Calculated properties

Mg2SnSiO6 (R3), +1.5% biaxial strain in the (0001) plane | rigid-ion Morse (force field) | energy difference ΔE with respect to the unstrained lattice: 5.929 meV atom⁻¹ | mean in-plane stress σ∥ (positive = tensile): 6.008 GPa
CGeTi2 MAX phase | PBE (remark: doubtful) | D(EF): 0.395 states/eV per atom
HgO (P63mc) | PBE | average volume per atom: 18.3 A^3/atom [expt.: HgO (Imm2): volume 16.13 Å³/atom (diffraction)]
S8Ti2VZr (P2/m) | SevenNet-0 (machine-learned potential) | frequency of the lowest Γ-point optical mode (negative values denote imaginary frequencies): 60.88 1/cm
K2MnS2 (Ibam), +0.8% [100] uniaxial strain | PBEsol | distance from S to its farthest first-shell neighbor: 2.406 angstrom | average lateral strain: -0.277 %
GaN8Y7 (P-6m2) | PBEsol | average electron effective mass: 0.47 m0
Co5Ge6IrZr (Cmm2) | PET-OMat-S (machine-learned potential) (remark: without LO-TO splitting) | top zone-centre optical mode: 342 1/cm
AlGa2O6Sc (P-6m2) | PBEsol | average electron effective mass: 0.28 m0
Cd3Sc (Fm-3m), P = 3 GPa | LAK | density of states within about 0.2 eV of the Fermi energy: 0.345 states/eV per atom | average vF: 7.451 10⁵ m/s
SC16 GaAs (Pa-3) | r2SCAN | average volume per atom: 21.1 A^3/atom [expt.: GaAs (F-43m): volume 22.59 Å³/atom (diffraction)]
Al2BaO6Zr (R32), P = 6 GPa | PBEsol | ΔV/V: -3.161 %
In2ScGaO6 (P-6m2) | HSE06 | calculated energy band gap: 3.53 eV
HfMoN2 (P4/mmm) | PBEsol | density of states within about 0.2 eV of the Fermi energy: 0.623 states/eV per atom | average vF: 5.110 10⁵ m/s
Al6SSe5, two-dimensional (2D) nanosheet, in-plane εxx = εyy = +2% | PET-OMAD-S (machine-learned potential) | energy difference ΔE with respect to the unstrained lattice: 6.212 meV atom⁻¹ | mean normal membrane stress (tension positive): 1.601 N/m
elpasolite Cl6Cs2LaLi (Fm-3m) | rSCAN | calculated energy band gap: 5.12 eV
ScIn3O6 (R3) | PBEsol | lattice constant a: 5.464 angstrom | c-axis lattice parameter: 14.50 angstrom | D_calc: 6.449 g/cm^3 | mean nearest-neighbour distance: 2.104 angstrom | shortest In–neighbor distance in the first coordination shell: 2.127 angstrom | distance from In to its farthest first-shell neighbor: 2.273 angstrom